BaB2HfO6 (space group #148), -1% uniaxial strain along [11-20] by DFT-r2SCAN => volume 13.0 Å³ per atom [observed: unstrained BaB2HfO6 (R3c): volume 13.00 Å³/atom (295 K, diffraction)]
In3Al3P2Sb4 (space group #156) by DFT-HSE06 => bulk modulus 57 GPa